formula	space group	experiment	method	average volume per atom [Å³ per atom]
CsGaSiO₄	No. 173	-	HSE06	16.6
Ba2CaTi3O9	Pmm2	-	LDA	11.9
SrCuP	P63/mmc	-	r²SCAN+rVV10	20.4
Sc₂OSe₂	No. 139	-	r2SCAN	22.5
SnHPO3	R3	SnHPO3 (Cc): volume = 14.62 Å³/atom (295 K, diffraction)	r²SCAN+rVV10	15.8
KBa₄As₃O	No. 140	-	r²SCAN+rVV10	30.9
Ag₂PdCl₄	No. 64	volume = 23.43 Å³/atom (diffraction)	r2SCAN	23.6
K₂MgV₄O₁₂	No. 198	-	r2SCAN	14.2
Pd₄In₃Ga	No. 229	-	PBEsol	16.5
NaHfS₂	No. 166	-	r2SCAN	19.4
Sc3In3SnSe7	R3	-	r²SCAN+rVV10	25.4
TlAuO₂	No. 63	-	vdW-DF-cx	21.6